Simulation summary

| crystal | space group | system | functional | remark | result | experimental value |
|---|---|---|---|---|---|---|
| Ga4C | P-43m, no. 215 | at 6 GPa | r2SCAN | - | volume 14.8 Å³/atom | - |
| ordered Ba0.5Ca0.5TiO3 | Amm2, no. 38 | +2% biaxial strain in the (001) plane | PBE | - | volume 13.0 Å³/atom | - |
| ordered PbS0.5Se0.5 | - | two-dimensional structure | PBEsol | - | mean in-plane Young's modulus of the sheet 48.09 N/m | - |
| PHF2 | P2_12_12_1, no. 19 | - | vdW-DF-cx | doubtful | electron effective mass 0.74 m_e | - |
| ordered Ga0.75Al0.25P | Pmm2, no. 25 | +3.38% shear strain between [100] and [010] | SevenNet-0 (machine-learned potential) | - | energy relative to the unstrained cell 1.610 meV/atom; shear stress 0.740 GPa | - |
| ordered GeS0.75Se1.25 | C2, no. 5 | +1% biaxial strain in the (001) plane | optB88-vdW | - | calculated band gap 1.48 eV | - |
| ordered NiGe0.5Si0.5 | Pmc2_1, no. 26 | -0.5% uniaxial strain along [010] | PBE | - | density of states within about 0.2 eV of the Fermi level 0.299 states/eV per atom; energy relative to the unstrained cell 0.095 meV/atom; uniaxial stress, positive in tension -0.611 GPa | - |
| ordered Mg0.5Zn0.5O | R-3m, no. 166 | +1.2% uniaxial strain along [0001] | PBE+D3 | - | hole mass (harmonic mean over directions) 1.091 m_e; energy relative to the unstrained cell 1.031 meV/atom; uniaxial stress, positive in tension 2.850 GPa | - |
| KBaZrNbO6 | F-43m | -0.8% biaxial strain in the (001) plane | PBEsol | - | density 5.605 g/cm³; mean distance to the nearest neighbour 2.171 Å; shortest distance from Ba to its first shell of neighbours 2.870 Å; longest distance from Ba to its first shell of neighbours 2.887 Å; strain normal to the (001) plane 0.383 % | - |
| RuNb2CN2 | C2/m | at 8 GPa | PBE | - | density of states within about 0.4 eV of the Fermi level 0.426 states/eV per atom | - |
| yttrium orthotantalate | P-4m2, no. 115 | - | PBEsol | - | formation energy -3.17 eV/atom | YTaO4 (M' monoclinic, P2/c): formation enthalpy -2067 kJ/mol (powder, 298 K, oxide melt solution calorimetry with literature oxide enthalpies) |
| Mg2GeCrO5 | P4/nmm, no. 129 | - | PBE+U | - | magnetic moment 0.44 μB/atom | - |
| calcium metastannate | Pm-3m, no. 221 | on the lattice of SrSnO3 | CHGNet 0.3.0 (machine-learned potential) | - | shear modulus (Hill average) 53.99 GPa; Young's modulus (Hill average) 142.7 GPa; elastic constant C11 239.3 GPa; elastic constant C12 80.73 GPa; elastic constant C44 41.57 GPa; Poisson's ratio (Hill average) 0.322 | unstrained CaSnO3 (Pnma): shear modulus 89.3 GPa (powder, ultrasonic interferometry) |
| NiWO4 | P2/c | - | r2SCAN | not the ground state | largest spin moment on one atom 1.645 μB | ordered moment 2.25 μB (single crystal, for Ni, single-crystal neutron diffraction) |
| MgTe | Fm-3m | started as P3221 | LDA | - | volume 25.5 Å³/atom | MgTe (P63mc): volume 33.00 Å³/atom (diffraction) |
| TaNbO5 | P2_1/m, no. 11 | +1.6% biaxial strain in the (001) plane, other dimensions held | HSE06@PBE | - | calculated smallest direct gap 4.901 eV | - |
| HfMoS5 | Pmn2_1, no. 31 | - | PBEsol | - | calculated band gap 0.00 eV | - |
| Sr2RuNbO6 | I4/m, no. 87 | - | SevenNet-l3i5 (machine-learned potential) | - | volume 13.1 Å³/atom | - |
| ordered NaTa0.5Nb0.5O3 | P4mm, no. 99 | - | PBE | doubtful | hole mass (harmonic mean over directions) 1.732 m_e | - |
| Fe3Cu3Sn2 | P-6m2, no. 187 | - | r2SCAN | - | magnetic moment 0.96 μB/atom | - |
| CuBiTe2 | R3m, no. 160 | - | AM05 | - | formation energy 0.13 eV/atom | CuBiTe2 (phase not stated): formation enthalpy -61.3 kJ/mol, or -0.159 eV/atom (298 K, EMF) |
| Cd3SSeTe | P3m1, no. 156 | - | HSE06 | - | calculated smallest direct gap 0.748 eV | - |
| Ti2TaNb2N5 | C2/m | - | vdW-DF2 | - | density of states within about 0.2 eV of the Fermi level 0.437 states/eV per atom | - |
| rutile-type ruthenium oxide | - | -2.4% biaxial strain in the (001) plane | PBEsol | doubtful | energy relative to the unstrained cell 16.84 meV/atom | - |
| Sr2ZrSnO6 | Pmm2, no. 25 | - | PBEsol | doubtful | hole mass (harmonic mean over directions) 1.374 m_e | - |
| Rb2CaH4 | I4/mmm | -1% biaxial strain in the (110) plane | WC | - | electron effective mass 0.71 m_e | - |
| Zr2InC MAX phase | P63/mmc | -1% biaxial strain in the (0001) plane | PET-MAD-S 1.6 (machine-learned potential) | - | energy relative to the unstrained cell 3.050 meV/atom; mean in-plane stress, positive in tension -2.635 GPa | - |
| YLuAl2O6 | P-3m1, no. 164 | +1.6% biaxial strain in the (10-10) plane, other dimensions held | MACE-MPA-0+D3(BJ) (machine-learned potential) | - | energy relative to the unstrained cell 7.347 meV/atom; mean in-plane stress, positive in tension 6.176 GPa | - |
| ordered Li3P0.5As0.5 | P-6m2, no. 187 | +1.5% biaxial strain in the (10-10) plane | AM05 | - | electron effective mass 0.30 m_e | - |
| BaCoSO | Cmcm, no. 63 | -1% biaxial strain in the (100) plane | PBE | - | density of states within about 0.2 eV of the Fermi level 0.504 states/eV per atom; largest spin moment on one atom 2.206 μB; energy relative to the unstrained cell 1.605 meV/atom; mean in-plane stress, positive in tension -1.315 GPa | unstrained BaCoSO (orthorhombic, BaZnSO type, Cmcm): ordered moment 2.75 μB (for Co, neutron powder diffraction) |
| KLaTi2O6 | I-42m | - | PBEsol | - | formation energy -3.14 eV/atom | - |
| vanadium(IV) telluride | P-3m1, no. 164 | - | PBE | - | lowest optical phonon at the zone centre (negative if imaginary) 97.74 cm⁻¹ | - |